Calculated properties

r²SCAN predicts that a Bi substitutional on Al in CaF2-type PtAl$_2$ (on 1 of 16 sublattice sites) has a length of lattice vector a of 5.966 Å, an average distance from the dopant site to its 4 nearest neighbors of 2.692 Å and a change in average atomic volume of 3.146 %.
HSE06+D3 predicts that SbTeBr [P3m1] has a length of lattice vector a of 4.175 Å, a c of 6.621 Å, a theoretical density of 5.471 g/cc, an average nearest-neighbour interatomic distance of 2.971 Å and a mean nearest-neighbour (NN) distance of tellurium for a coordination number of 3 of 2.944 Å.
r²SCAN gives Ba$_2$Au$_3$ [R$\bar{3}$m] a length of lattice vector a of 4.816 Å, a c of 23.95 Å, a theoretical density of 8.963 g/cc, an average nearest-neighbour interatomic distance of 3.142 Å and a minimum distance between any two atoms of 2.782 Å.
GGA-PBEsol predicts that Pr substituting for Ce in ceria (CeO2) [Fm-3m] (1 in 16) has a length of lattice vector a of 5.396 Å, an average distance from the dopant site to its 8 nearest neighbors of 2.329 Å and a change in average atomic volume of -0.103 %.
r²SCAN gives a Na substitutional on Sr in Sr$_2$PdGa$_{10}$ [I4/mmm] (on 1 of 4 sublattice sites) a length of lattice vector a of 4.361 Å, a c of 27.04 Å, an average distance from the dopant site to its 16 nearest neighbors of 3.384 Å and a change in average atomic volume of -0.854 %.
HSE06 predicts that CsAlC$_2$O$_6$ [P$\bar{1}$] has a length of lattice vector a of 4.740 Å, a c of 20.38 Å, a theoretical density of 3.516 g/cc, an average nearest-neighbour interatomic distance of 1.521 Å and a mean nearest-neighbour (NN) distance of aluminum for a coordination number of 6 of 1.899 Å.
r²SCAN predicts that silicon on the carbon site (Si(C)) (site 1 of 2) in NaLaC2O6 [Pmc2_1] (1 in 8) has a length of lattice vector a of 5.267 Å, a b lattice parameter of 6.482 Å, a c of 7.142 Å, an average distance from the dopant site to its 3 nearest neighbors of 1.600 Å and a change in average atomic volume of 1.878 %.
r²SCAN gives Ba$_6$PtAu$_2$Zn [R3] a length of lattice vector a of 8.171 Å and a c of 22.06 Å.
HSE06 gives eta-UO$_3$ a length of lattice vector a of 5.261 Å, a b lattice parameter of 5.506 Å, a c of 7.596 Å, a theoretical density of 8.634 g/cc, an average nearest-neighbour interatomic distance of 1.892 Å and a minimum distance between any two atoms of 1.786 Å. In experiments on it, a = 5.224 Å (X-ray diffraction, on the paper's own axes) and the density is 8.85 g/cm³ (η, X-ray).
GGA-PBEsol gives Nd substituting for La in rhombohedral LaGaO3 [R-3c] (1 in 6) a length of lattice vector a of 5.515 Å, a c of 13.24 Å, an average distance from the dopant site to its 3 nearest neighbors of 2.338 Å and a change in average atomic volume of -0.501 %.
r²SCAN predicts that Si substituting for C (site 3 of 3) in Cu2C3S3 [P-1] (16.7% Si) has a length of lattice vector a of 3.924 Å, a b lattice parameter of 8.726 Å, a c of 8.163 Å, an average distance from the dopant site to its 2 nearest neighbors of 1.786 Å and a change in average atomic volume of 4.140 %.
r²SCAN predicts that a Ge substitutional on Al (site 2 of 2) in Ti$_{12}$NiAl$_3$ [P4/mmm] (on 1 of 6 sublattice sites) has a length of lattice vector a of 4.000 Å, a c of 16.06 Å, an average distance from the dopant site to its 12 nearest neighbors of 2.834 Å and a change in average atomic volume of -0.531 %.
r²SCAN gives V$_6$MoFe [Pm$\bar{3}$] a length of lattice vector a of 4.726 Å.
r²SCAN predicts that Sc$_4$C$_2$SbTe [P$\bar{6}$m2] has a length of lattice vector a of 3.494 Å and a c of 13.70 Å.
r²SCAN predicts that BaHgSnS$_4$ [Ama2] has a length of lattice vector a of 10.95 Å, a b lattice parameter of 10.93 Å and a c of 6.693 Å.
r²SCAN predicts that Ce substituting for Y in ThSi2-type YSi2 [I41/amd] (1 in 10) has a length of lattice vector a of 4.024 Å, a c of 14.25 Å, an average distance from the dopant site to its 12 nearest neighbors of 3.098 Å and a change in average atomic volume of 0.237 %.